formula & space group & system & method & remark & volume per atom [A^3/atom] & measured \\
\hline
C$_{14}$H$_{12}$F$_4$I$_2$N$_2$ & P2$_1$/c & - & HSE06+D3 & - & 12.0 & volume 12.43 Å³/atom (123 K, diffraction) \\
Ti$_2$CoCu & I4/mmm & - & PET-OMat-S (machine-learned potential) & - & 13.9 & - \\
silver difluoride & Immm & biaxial ε$_∥$ = +3%, (010) plane & r2SCAN+D3(BJ) & - & 13.9 & unstrained AgF2 (Pbca): volume 13.59 Å³/atom (diffraction) \\
Ti2Pd2Co2ZnAl & P-4m2 & - & r²SCAN & - & 13.4 & - \\
MgPb$_3$S$_2$Se$_2$ & R3m & - & PET-MAD-S 1.6 (machine-learned potential) & - & 25.8 & - \\
TaFeP & Pnma & - & PET-OMat-S (machine-learned potential) & - & 12.7 & - \\
TiVGe$_4$ & F222 & biaxial ε$_∥$ = +0.8%, (001) plane & r²SCAN & - & 15.3 & - \\
CuMo8 & I4/mmm & - & HSE & - & 15.1 & - \\
Ru$_2$IrCo$_3$Ni$_2$ & Pmmm & - & GGA-PBEsol & - & 11.6 & - \\
Mg6S5Se & C222 & - & r²SCAN & - & 23.3 & - \\
Cd$_5$Hg$_3$Se$_6$Te$_2$ & R3m & - & r²SCAN & - & 30.6 & - \\
2H-copper(I) aluminate & P6$_3$/mmc & biaxial ε$_∥$ = +1%, (10$\bar{1}$0) plane & HSE & - & 10.1 & unstrained CuAlO2 (P63/mmc): volume 9.99 Å³/atom (diffraction) \\
Cd$_5$Zn$_2$Se$_7$ & R3m & biaxial ε$_∥$ = +1%, (0001) plane & r²SCAN & - & 27.4 & - \\
InAlO$_3$ & P6$_3$/mmc & - & GGA-PBEsol & - & 10.9 & - \\
SiGe & P$\bar{4}$m2 & - & MS-B86bl & - & 21.5 & - \\
TiCo6Ge6 & P6/mmm & - & r²SCAN & - & 12.6 & - \\
silver gallium diselenide & P$\bar{4}$m2 & - & vdW-DF3-opt2 & - & 25.0 & AgGaSe2 (I-42d): volume 24.42 Å³/atom (diffraction) \\
Co$_2$NiAg$_3$ & P3m1 & - & GGA-PBEsol & - & 13.7 & - \\
CuSnO$_2$ & C2/m & biaxial ε$_∥$ = -4.5%, (010) plane & MACE-MPA-0+D3(BJ) (machine-learned potential) & - & 16.2 & - \\
C12H8Br2AuN4 & P-1, triclinic & at p = 5 GPa & rVV10 & - & 10.4 & - \\
Mo$_2$WRu$_4$Co & C2/m & - & GGA-PBEsol & - & 13.7 & - \\
Bi$_2$Te$_3$O$_{10}$ & C2/c & biaxial ε$_∥$ = -2.25%, (001) plane & MACE-MPA-0 (machine-learned potential) & doubtful: it relaxed to a cell whose proportions differ from the given one's by over 8% & 17.0 & - \\
V$_5$Se$_4$ & I4/m & at p = 12 GPa & PET-OMat-S (machine-learned potential) & - & 14.7 & - \\
zinc(II) sulfide & P6$_3$mc & - & MACE-MPA-0 (machine-learned potential) & - & 20.2 & ZnS (10-layer polytype, P63mc): volume 19.76 Å³/atom (diffraction) \\